First-principles data

At the HSE06 hybrid DFT level, K2Li3GaO4 [P21/c] shows a theoretical band gap of 5.35 eV.

According to r2SCAN meta-GGA, CaY2Co [C2/m] has a theoretical band gap of 0.00 eV.

According to HSE06 hybrid DFT, ZrV2Pd4As4 [Pm] has a theoretical band gap of 0.00 eV.

At the HSE06 hybrid DFT level, C18H8CuF4N2O4 [P-1] shows a theoretical band gap of 3.71 eV.

According to HSE06 hybrid DFT, C6H14O2S2 [P-1] has a theoretical band gap of 5.63 eV.

According to r²SCAN+rVV10, Ag2PbGeSe4 [I222] has a theoretical band gap of 0.25 eV.

At the HSE06 hybrid DFT level, KTc2O2F9 [P2/c] shows a theoretical band gap of 3.07 eV.

According to HSE06 hybrid DFT, PdAlPaO6 [P312] has a theoretical band gap of 3.36 eV.

At the r2SCAN meta-GGA level, MgAg7Zn2Sb2 [Cmmm] shows a theoretical band gap of 0.00 eV.

According to r2SCAN meta-GGA, La2Rh2Sn [Immm] has a theoretical band gap of 0.00 eV.

According to HSE06 hybrid DFT, CoAsP [P21] has a theoretical band gap of 0.49 eV.

According to HSE06 hybrid DFT, BaScOsO6 [P312] has a theoretical band gap of 1.00 eV.

At the HSE06 hybrid DFT level, CaAlB3O7 [Cmme] shows a theoretical band gap of 7.26 eV.

At the HSE06 hybrid DFT level, RaTi(BO3)2 [R-3m] shows a theoretical band gap of 3.88 eV.

According to HSE06 hybrid DFT, C7H10B2O5 [P-1] has a theoretical band gap of 4.61 eV.

At the HSE06 hybrid DFT level, Sr-åkermanite (Sr2MgSi2O7) shows a theoretical band gap of 6.32 eV. Measurements on it find an optical gap of 7.29 eV (powder, 10 K, host exciton peak in synchrotron VUV excitation spectrum).

At the HSE06 hybrid DFT level, CaTa2O3(PO4)2 [C2/c] shows a theoretical band gap of 5.02 eV.

At the HSE06 hybrid DFT level, MgGeTe2 [R-3m] shows a theoretical band gap of 0.63 eV.

At the HSE06 hybrid DFT level, Ba2PdBi2 [C2/m] shows a theoretical band gap of 0.00 eV.

At the HSE06 hybrid DFT level, Tl2Cu2TeO6 [C2/m] shows a theoretical band gap of 2.25 eV.

At the r²SCAN+U level, CuCoV4O12 [P1] shows a theoretical band gap of 1.11 eV.

At the HSE06 hybrid DFT level, Rb2AgPu3O12 [R-3m] shows a theoretical band gap of 2.15 eV.

According to r2SCAN meta-GGA, SrZn2Ga2 [I4/mmm] has a theoretical band gap of 0.00 eV.

According to HSE06 hybrid DFT, LiAgPu2S4 [P2/m] has a theoretical band gap of 1.71 eV.

At the HSE06 hybrid DFT level, C10H24Ga2I6P2 [P-1] shows a theoretical band gap of 4.27 eV.

According to HSE06 hybrid DFT, EuGd4N5 [I4/mmm] has a theoretical band gap of 0.00 eV.

At the HSE06 hybrid DFT level, La2MnInSe5 [Cmc21] shows a theoretical band gap of 0.05 eV.

At the HSE06 hybrid DFT level, PbS [P63/mmc] shows a theoretical band gap of 0.26 eV. As measured, PbS (phase not stated) has a band gap of 0.4 eV (195 K).

At the HSE06 hybrid DFT level, lammerite-β (Cu3(AsO4)2) [P21/c] shows a theoretical band gap of 3.60 eV.

At the HSE06 hybrid DFT level, Zn2GeF8 [C2/m] shows a theoretical band gap of 6.38 eV.

According to HSE06 hybrid DFT, RbTlTeSe4 [Cm] has a theoretical band gap of 1.34 eV.

At the HSE06 hybrid DFT level, BaZnP [C2/m] shows a theoretical band gap of 0.08 eV.